Simulation summary

We ran GGA-PBE on a nitrogen-on-oxygen substitution (site 3 of 3) in orthorhombic KLaO6Ti2 (Amm2) (1/18 substitution) (remark: doubtful) and found that its largest spin moment on one atom is 0.533 μB. When cubic HoN4Y3 (Pm-3m) is calculated with HSEsol, the largest spin moment on one atom is 3.970 μB. When rhombohedral KNdTe2 (R-3m) is calculated with r2SCAN+D4, the largest spin moment on one atom is 2.745 μB. We ran LDA on Hf5Co4Ni (P4/mmm) (remark: doubtful) and found that its largest spin moment on one atom is 0.000 μB. We ran PBE+rVV10L+U on an atomically thin sheet of orthorhombic chromium sulfide bromide (Pmmn) (1-layer) and found that its largest spin moment on one atom is 3.092 μB. When O3-potassium chromium disulfide is calculated with r²SCAN, the largest spin moment on one atom is 3.097 μB. As measured, it has an ordered moment of 3.04 μB (for Cr, powder neutron diffraction). We ran GGA-PBE on a (001) thin film of GeMgMn (thickness of about 13 Å, with substitution of the outermost Mg by Cd) and found that its largest spin moment on one atom is 2.150 μB. When a sheet of CoCl2 (P-3m1) (1 layer) is calculated with revPBE, the largest spin moment on one atom is 2.466 μB. We ran rev-vdW-DF2 on monoclinic CoFeP2S6 (C2) and found that its largest spin moment on one atom is 2.967 μB. We ran r²SCAN on cubic erbium phosphide (Fm-3m) and found that its largest spin moment on one atom is 2.860 μB. In experiments on it, the ordered moment is 5.7 μB (for Er). When an atomically thin sheet of rhombohedral Cl6FeSc (R3) (1-layer) is calculated with GGA-PBEsol, the largest spin moment on one atom is 3.810 μB. We ran GGA-PBE on a neutral oxygen vacancy (site 3 of 3) in monoclinic calcium metavanadate (C2/m) (cell size N_atoms = 27) (remark: doubtful) and found that its largest spin moment on one atom is 0.998 μB. We ran vdW-DF-C09 on Li3FeF6 (P-31m) and found that its largest spin moment on one atom is 4.165 μB. We ran GGA-PBE on a neutral W vacancy in WSSe (P-3m1) (24-atom cell) and found that its largest spin moment on one atom is 0.000 μB. When cubic CrF6Rb2 (Fm-3m) is calculated with revPBE, the largest spin moment on one atom is 1.679 μB. When a rhombohedral copper chromium disulfide(11-20) slab (R3m) (slab thickness = 5.2 Å) is calculated with HSE, the largest spin moment on one atom is 3.357 μB. We ran GGA-PBE on an atomically thin sheet of rhombohedral Cl6NiTi (R3) (2 ML) and found that its largest spin moment on one atom is 1.449 μB. When monoclinic Hf2O8TiV (Pm) is calculated with GGA-PBE, the largest spin moment on one atom is 0.945 μB. We ran GGA-PBE on a manganese-on-cadmium substitution (site 5 of 6) in trigonal Cd3S2Se (P3m1) (1/18 substitution) and found that its largest spin moment on one atom is 4.128 μB. When trigonal Al2La3O9Ti (P-3m1) is calculated with GGA-PBE, the largest spin moment on one atom is 0.632 μB and the energy of mixing from LaAlO3 and LaTiO3 in the Pm-3m structure is 30.00 meV/atom. When hexagonal BrPV (P63mc) is calculated with LDA, the largest spin moment on one atom is 0.131 μB. When rhombohedral Bi2FeO6Sc (R3) is calculated with rev-vdW-DF2+U (remark: not the ground state), the largest spin moment on one atom is 4.230 μB. We ran GGA-PBE on a triclinic BaFe2O8P2(100) slab (P-1) (slab thickness = 4.0 Å) and found that its largest spin moment on one atom is 3.481 μB. We ran GGA-PBEsol on a neutral aluminum vacancy in trigonal AlCu3In2O6 (P-3m1) (cell size N_atoms = 48) and found that its largest spin moment on one atom is 0.223 μB. We ran SCAN on TbVO4 (I41/amd) and found that its largest spin moment on one atom is 5.878 μB. We ran rev-vdW-DF2 on rhombohedral chromium tribromide and found that its largest spin moment on one atom is 2.905 μB. When it is measured, the ordered moment is 2.74 μB (for Cr, extrapolated to 0 K, by neutron diffraction, on a powder). We ran r²SCAN on an atomically thin sheet of orthorhombic AlCl2CrO2 (Pmm2) (2 ML) and found that its largest spin moment on one atom is 2.897 μB. When monoclinic Bi2Fe2O12Pb2TiZr (C2) is calculated with GGA-PBEsol (remark: not the ground state), the largest spin moment on one atom is 3.883 μB. When trigonal praseodymium oxyselenide (P-3m1) is calculated with HSEsol, the largest spin moment on one atom is 1.893 μB. We ran HSE on a sheet of Hf2ZrMoSe4Te4 (remark: doubtful) and found that its largest spin moment on one atom is 0.499 μB. We ran r²SCAN on the (010) surface of TiVO4 (Pmn21) (11.1 Å film) and found that its largest spin moment on one atom is 1.050 μB. When orthorhombic F4FeNi (Cmmm) is calculated with GGA-PBE (remark: doubtful: the moment doesn't fit the electron count, so bands are partly filled on this k-mesh), the largest spin moment on one atom is 3.457 μB.